crystal & symmetry & system & theory & remark & result & experiment \\
\hline
Al$_2$SiTe & #122 & - & DFT (LDA) & without LO-TO splitting & ω$_{max}$(Γ) 470 cm^-1 & - \\
CdHgSTe & #8 & - & DFT-PBEsol & without LO-TO splitting & ω$_{max}$(Γ) 274 cm^-1 & - \\
Bi$_2$BrS$_4$Tm & #123 & - & MACE-MPA-0 (machine-learned potential) & - & lowest q = 0 optical phonon frequency ν$_{opt}$ (minus sign if imaginary) -40.69 cm^-1 & - \\
HfZrSb (hafnium zirconium antimonide) & #15 & - & DFT (LDA) & - & DOS within ~0.4 eV of E$_F$ 0.689 states/eV per atom & - \\
intermetallic FeZn$_2$Cu & #123 & - & DFT-PBEsol & - & average volume per atom 12.1 Å^3/atom & - \\
SrLi2O2 & I41/amd & - & DFT-PBEsol & without LO-TO splitting & ω$_{max}$(Γ) 754 cm^-1 & - \\
Hf$_2$SSe$_5$Zr & #156 & -0.5% [11$\bar{2}$0] uniaxial strain & DFT-HSE06 & - & calculated minimum direct band gap 1.634 eV & - \\
GeOPb$_3$ & #74 & - & BEEF-vdW & - & enthalpy of formation -0.25 eV atom⁻¹ & - \\
KHgSb & P63/mmc & - & PET-OMAD-S+D3(BJ) (machine-learned potential) & - & enthalpy of formation -0.35 eV atom⁻¹ & - \\
Mo4WRu & P4/mmm & on the lattice of Ta4WRu & DFT-HSE06 & - & calculated VBM–CBM gap 0.00 eV & - \\
wurtzite CdS & #186 & - & WC & - & average volume per atom 24.9 Å^3/atom & volume 25.12 Å³/atom (diffraction) \\
Ti3SSe5 & P3m1 & at 2 GPa & rVV10 & - & DOS within ~0.2 eV of E$_F$ 0.332 states/eV per atom & - \\
intermetallic YAgCuIn & #44 & - & SOGGA & - & average volume per atom 18.8 Å^3/atom & - \\
intermetallic TiV$_2$Au & #216 & - & DFT-PBEsol & - & single-crystal elastic constant C44 43.13 GPa; isotropically averaged Drude plasma energy 3.728 eV; ρ × λ (directional average) 8.912 10⁻¹⁶ Ω m²; Poisson's ratio (Voigt–Reuss–Hill average) 0.391; polycrystalline longitudinal sound velocity 4.934 km s⁻¹; transverse elastic wave velocity in the polycrystal 2.085 km s⁻¹ & - \\
Sn2SSeTe2 & P3m1 & +2% biaxial strain in the (0001) plane, other dimensions held & r2SCAN-L & - & DOS within ~0.2 eV of E$_F$ 0.183 states/eV per atom & - \\
intermetallic CuAgIn$_4$ & #123 & - & SevenNet-l3i5 (machine-learned potential) & - & enthalpy of formation -0.02 eV atom⁻¹ & - \\
CrF$_6$Sb & #148 & [1$\bar{1}$00]–[0001] shear strain: +4.5% & DFT-r2SCAN & doubtful: it relaxed to a cell whose proportions differ from the given one's by over 8% & lowest q = 0 optical phonon frequency ν$_{opt}$ (minus sign if imaginary) 109.4 cm^-1 & - \\
Cs$_2$GeH$_6$Si & #6 & - & HSE06+BSE & - & E$_b$ (lowest direct exciton) 0.700 eV; energy of the lowest optically active exciton 2.478 eV & - \\
LuAuO$_2$ (lutetium gold oxide) & #166 & - & MACE-MPA-0 (machine-learned potential) & without LO-TO splitting & ω$_{max}$(Γ) 603 cm^-1 & - \\
CsMg4P3 & P4/mmm & - & DFT-r2SCAN & - & enthalpy of formation -0.81 eV atom⁻¹ & - \\
SrPtSn2Si & I4mm & on the lattice of BaPtSn2Si & HISS & - & calculated VBM–CBM gap 0.00 eV & - \\
TiBiS2 & P-6m2 & - & DFT-r2SCAN & - & a 3.438 Å; unit-cell parameter c 8.573 Å; crystal density 6.072 g/cm^3; average nearest-neighbor distance ⟨d$_{NN}$⟩ 2.555 Å; shortest Bi–neighbor distance in the first coordination shell 2.826 Å; longest Bi bond length in the first coordination shell 2.826 Å & - \\
ordered Mg$_{0.25}$Zn$_{0.75}$O & #115 & - & MACE-MPA-0 (machine-learned potential) & - & enthalpy of formation -1.86 eV atom⁻¹ & - \\
AlBIn$_2$P$_4$ & #121 & - & r2SCAN+D3(BJ) & - & average volume per atom 20.0 Å^3/atom & - \\
CdGe2ZnO4 & Pm & - & DFT-HSE06 & - & crystal density 5.366 g/cm^3; average nearest-neighbor distance ⟨d$_{NN}$⟩ 1.934 Å; a 4.943 Å; cell length b 3.017 Å; unit-cell parameter c 8.037 Å; β angle of the conventional unit cell 91.89 ° & - \\
TaVCo$_2$Sb$_2$ (tantalum vanadium cobalt antimonide) & #115 & - & DFT-HSE06 & - & average volume per atom 17.0 Å^3/atom & - \\
Rb2InScS4 & P-3m1 & - & optB86b-vdW & doubtful & directionally averaged hole effective mass (harmonic mean) 0.598 mₑ & - \\
K$_2$HgSnSe$_4$ (potassium mercury tin selenide) & #121 & - & DFT-HSE06 & - & calculated VBM–CBM gap 2.36 eV & K2HgSnSe4 (tetragonal): band gap 2.01 eV \\
intermetallic NaSrZnBi & #44 & - & DFT-HSE06 & - & calculated VBM–CBM gap 0.43 eV & - \\
Au$_3$H$_3$La$_3$P$_2$Sb & #146 & - & vdW-DF2 & - & calculated VBM–CBM gap 0.77 eV & - \\
intermetallic VAl & #166 & - & rSCAN & doubtful: it includes the strain energy of another functional's geometry & enthalpy of formation -0.09 eV atom⁻¹ & - \\
intermetallic Ir$_2$RhAg & #25 & - & DFT-r2SCAN & - & DOS within ~0.2 eV of E$_F$ 0.994 states/eV per atom; avg. Fermi velocity v$_F$ 3.636 10⁵ m/s; isotropically averaged Drude plasma energy 5.676 eV; ρ × λ (directional average) 7.364 10⁻¹⁶ Ω m² & - \\